Simulation summary

Compound, Symmetry, System, experimental value, Theory, Remark, Theoretical band gap [eV]
orthorhombic zinc silicon nitride, -, -, -, HISS, -, 5.79
TlCu₂BSe₄, "I-4, #82", -, -, DFT-HSE06, -, 1.02
Mg2NF, I41/amd, -1% biaxial strain in the (110) plane, -, WC, -, 2.27
perovskite bismuth indate, "Pna2₁, #33", -, -, DFT-HSE06, -, 4.23
half-Heusler RuVSb, -, -, -, GW (G₀W₀@PBEsol), -, 0.54
L10 FeNi, "P4/mmm, #123", +2.4% shear strain between [001] and [100], -, HISS, doubtful: it relaxed to a cell whose proportions differ from the given one's by over 8%, 0.00
SnCa₄N₄, "P-1, #2", -, -, r2SCAN50, -, 4.71
Co₂LaB₂, "I4/mmm, #139", at 3 GPa, "Co2LaB2 (I4/mmm) at ambient pressure: band gap = 0 eV (metallic, no gap)", DFT-HSE06, -, 0.00
IrRu₅CrTi, "Amm2, #38", at 16 GPa, -, TM, -, 0.00
Cs₂N₃Br, "P4/mbm, #127", -, -, revTPSS, -, 4.31
HgCd₂S₂Te, "Cm, #8", -, -, M08-HX, -, 3.21
NbLaBa₂O₆, "I4/m, #87", -, -, DFT-HSE06, -, 4.62
K2AgIrCl6, P-3m1, +1% uniaxial strain along [1-100], -, Hartree-Fock, -, 11.54
SnSr₂O₂Se₂, "C2/m, #12", -, -, DFT-PBEsol, -, 1.70
ordered Rb₀.₅Na₀.₅Mg₀.₂₅Zn₀.₇₅As, "Fmm2, #42", -, -, DFT-r2SCAN, -, 0.68
titanium(IV) nitride, "I-43d, #220", on the lattice of Zr3N4, unstrained Ti3N4 (phase not stated): optical gap = 0.93 eV, TASK, -, 0.84
TiSiC₂, "P-4m2, #115", +2.4% uniaxial strain along [100], -, N12-SX, -, 1.73
δ′-NbN, P63/mmc, -0.75% uniaxial strain along [1-100], "unstrained NbN (phase not stated): band gap = 0 eV (a metal, no gap)", WC+SOC, -, 0.00
MgS₂, "R-3m, #166", -, -, r2SCAN+D4, -, 1.37
calcium orthogermanate, "Pbam, #55", on the lattice of Ca2SnO4, -, DD-RSH-CAM, -, 5.55
copper metasilicate, "Pmma, #51", +3% uniaxial strain along [010], "unstrained CuSiO3 (dehydrated dioptase, R-3): band gap = 3.52 eV (powder, 300 K, UV-VIS reflectance)", rMS-RPBEl, not the ground state, 1.17
AgZn₂BaSi, "I4mm, #107", on the lattice of BaMg2AgSi, -, DFT-HSE06, -, 0.00
Na₃Fr₂Br₅, "C2/m, #12", -, -, DD-r2SCANH, -, 6.71
ordered AlP₀.₈As₀.₂, "R3m, #160", on the lattice of Ga5P4As, -, B1WC, -, 2.07